Computed values

Cu4SeTe3 (P4mm) by vdW-DF-cx => electronic density of states near the Fermi level (within about 0.2 eV) 0.572 states/eV per atom
hafnium zirconium carbide HfZr3C4 (Pm-3m), +2% [111] uniaxial strain by WC => electronic density of states near the Fermi level (within about 0.2 eV) 0.137 states/eV per atom
NaVSe2 (R-3m) by PBEsol => electronic density of states near the Fermi level (within about 0.2 eV) 1.098 states/eV per atom, average electron speed at the Fermi level 0.907 10⁵ m/s, spin polarization near the Fermi level 100 %, maximum site-projected spin moment 1.923 μ_B
CoPSe3 (R-3), under 2 GPa by r2SCAN+rVV10 => electronic density of states near the Fermi level (within about 0.2 eV) 0.367 states/eV per atom
CoB (Pnma), at 10 GPa by PBE (remark: doubtful) => electronic density of states near the Fermi level (within about 0.2 eV) 0.172 states/eV per atom
hafnium silicide Hf3Si2 (P4/mbm) by PBEsol => electronic density of states near the Fermi level (within about 0.2 eV) 0.691 states/eV per atom
ZrGa2 (Fddd), on the lattice of ZrSn2 by PBEsol => electronic density of states near the Fermi level (within about 0.2 eV) 1.079 states/eV per atom
tin germanide SnGe (R3m) by PBE+D3 => electronic density of states near the Fermi level (within about 0.2 eV) 0.112 states/eV per atom
lead hafnium niobium oxide Pb2HfNbO6 (P4/mmm) by r²SCAN => electronic density of states near the Fermi level (within about 0.2 eV) 0.339 states/eV per atom
bismuth tantalum selenide BiTaSe4, 2D form by PBEsol => electronic density of states near the Fermi level (within about 0.2 eV) 0.300 states/eV per atom
Ta-Ru-Ag-Co compound TaRuAgCo (Pmmm) by LDA => electronic density of states near the Fermi level (within about 0.2 eV) 0.760 states/eV per atom, average electron speed at the Fermi level 2.635 10⁵ m/s, spin polarization near the Fermi level -49.28 %, maximum site-projected spin moment 0.584 μ_B
niobium vanadium carbide Nb4VC5 (R-3m) by PBE => electronic density of states near the Fermi level (within about 0.2 eV) 0.426 states/eV per atom
SiSn (Fm-3m) by PBEsol => electronic density of states near the Fermi level (within about 0.2 eV) 0.524 states/eV per atom, average electron speed at the Fermi level 13.04 10⁵ m/s, energy relative to the Cm phase 125.7 meV per atom
lead germanide PbGe (F-43m) by WC => electronic density of states near the Fermi level (within about 0.2 eV) 0.208 states/eV per atom, average electron speed at the Fermi level 8.098 10⁵ m/s
HfSeTe, 2D form, same cell size and shape as MoSeTe by PBEsol => electronic density of states near the Fermi level (within about 0.2 eV) 0.402 states/eV per atom
Fe-Pd compound FePd3 (Pm-3m), same cell size and shape as FeCo3 by AM05 => electronic density of states near the Fermi level (within about 0.2 eV) 0.957 states/eV per atom, average electron speed at the Fermi level 3.070 10⁵ m/s, spin polarization near the Fermi level -52.16 %, maximum site-projected spin moment 2.789 μ_B [experiment: unstrained FePd3 (phase not stated): ordered moment 3 μB (for Fe)]
MoTiB2 (I41md) by PBEsol => electronic density of states near the Fermi level (within about 0.2 eV) 0.239 states/eV per atom
barium ruthenium tin oxide Ba2RuSnO6 (P4/mmm) by PBEsol (remark: not the ground state; doubtful: the run may have ended in a false, metastable or unconverged electronic or spin state) => electronic density of states near the Fermi level (within about 0.2 eV) 0.509 states/eV per atom, maximum site-projected spin moment 0.002 μ_B
Si4GeSn3 (P2), applied [001]–[010] shear of +0.75% by PBE => electronic density of states near the Fermi level (within about 0.2 eV) 0.031 states/eV per atom
CoAg (P-6m2) by PW91 => electronic density of states near the Fermi level (within about 0.2 eV) 0.983 states/eV per atom, average electron speed at the Fermi level 3.471 10⁵ m/s, spin polarization near the Fermi level -69.21 %, maximum site-projected spin moment 1.813 μ_B
Mn-Ir compound Mn3Ir (P63/mmc) by PW91 => electronic density of states near the Fermi level (within about 0.2 eV) 1.105 states/eV per atom
HfW2MoN4 (P3m1), +3% shear strain between [1-100] and [11-20] by PBE => electronic density of states near the Fermi level (within about 0.2 eV) 0.360 states/eV per atom, E_strained − E_unstrained 5.223 meV per atom, shear stress σ_s 5.260 GPa
Co-Ni-Ag compound Co2NiAg (P3m1), +1% [0001] uniaxial strain, lateral dimensions fixed by PBEsol => electronic density of states near the Fermi level (within about 0.2 eV) 1.078 states/eV per atom, spin polarization near the Fermi level -69.62 %, maximum site-projected spin moment 1.687 μ_B, E_strained − E_unstrained 1.060 meV per atom, uniaxial stress σ (positive in tension) 2.855 GPa
Nb2Te3Se, sheet, on the lattice of Hf2Te3Se by LDA => electronic density of states near the Fermi level (within about 0.2 eV) 1.033 states/eV per atom
Ni2PtCuAl2 (P-4m2) by PW91 => electronic density of states near the Fermi level (within about 0.2 eV) 0.611 states/eV per atom
potassium tin phosphide K4SnP2 (R-3m) by PBEsol+D3 => electronic density of states near the Fermi level (within about 0.2 eV) 0.835 states/eV per atom
Ca-Bi compound CaBi3 (Pm-3m) by PW91 (remark: doubtful) => electronic density of states near the Fermi level (within about 0.2 eV) 0.463 states/eV per atom, average electron speed at the Fermi level 9.554 10⁵ m/s
Ir-Co compound Ir3Co5 (Fmm2), -3.6% (100) biaxial strain by PBEsol => electronic density of states near the Fermi level (within about 0.2 eV) 1.139 states/eV per atom, spin polarization near the Fermi level -3.46 %, maximum site-projected spin moment 1.437 μ_B, average in-plane stress (tensile positive) -20.46 GPa
Pd-Pt compound Pd2Pt3 (I4/mmm) by PBE => electronic density of states near the Fermi level (within about 0.2 eV) 1.984 states/eV per atom
Ni-Cu-Al compound NiCu2Al3 (Fmm2) by r²SCAN => electronic density of states near the Fermi level (within about 0.2 eV) 0.400 states/eV per atom
α-SnO (P4/nmm) by r2SCAN+rVV10 => electronic density of states near the Fermi level (within about 0.2 eV) 0.033 states/eV per atom
lithium manganese arsenide LiMnAs (P4/nmm), +2% [110] uniaxial strain by PBEsol => electronic density of states near the Fermi level (within about 0.2 eV) 0.416 states/eV per atom, spin polarization near the Fermi level 2.09 %, maximum site-projected spin moment 1.684 μ_B, E_strained − E_unstrained 3.020 meV per atom, uniaxial stress σ (positive in tension) 3.456 GPa [experiment: unstrained LiMnAs (tetragonal, antiferromagnetic, P4/nmm): ordered moment 3.72 μB (for Mn, 1.6 K, neutron powder diffraction)]